Simulation summary

* tetragonal V2ScYO8 [I-4, no. 82]: PET-OMAD-S (machine-learned potential) atomic volume 10.9 Å^3/atom
* Ni3Si [Pm-3m]: AM05 atomic volume 10.3 Å^3/atom
* Ta2CrIr [P4/mmm], -2.4% biaxial strain in the (001) plane: r²SCAN atomic volume 15.1 Å^3/atom
* cubic tungsten [Pm-3n, no. 223], +0.5% uniaxial deformation along [110]: HSEsol+SOC atomic volume 15.9 Å^3/atom; vs expt.: unstrained W (Pm-3n): volume = 16.42 Å³/atom (diffraction)
* cubic Ir7Ti [Fm-3m, no. 225], ε_biax = -1% in the (001) plane: GGA-PBEsol atomic volume 13.9 Å^3/atom
* rhombohedral Cu3S2Se [R3m, no. 160]: GGA-PBEsol atomic volume 17.7 Å^3/atom
* HfMoGa [I4mm]: r²SCAN atomic volume 17.2 Å^3/atom
* monoclinic Al2Sr3As4 [C2/c, no. 15]: GGA-PBEsol atomic volume 26.3 Å^3/atom
* chalcopyrite silver indium telluride: GGA-PBEsol atomic volume 33.0 Å^3/atom; vs expt.: volume = 33.02 Å³/atom (diffraction)
* tetragonal GaAlN2 [P4/nmm, no. 129], superlattice with a 4 + 4 repeat: PET-OMAD-S+D3(BJ) (machine-learned potential) atomic volume 8.7 Å^3/atom
* tetragonal SrTe3 [P4/mbm, no. 127]: GGA-PBEsol atomic volume 31.1 Å^3/atom
* orthorhombic Pd6WTa [Cmmm, no. 65]: PET-OMat-S (machine-learned potential) atomic volume 15.3 Å^3/atom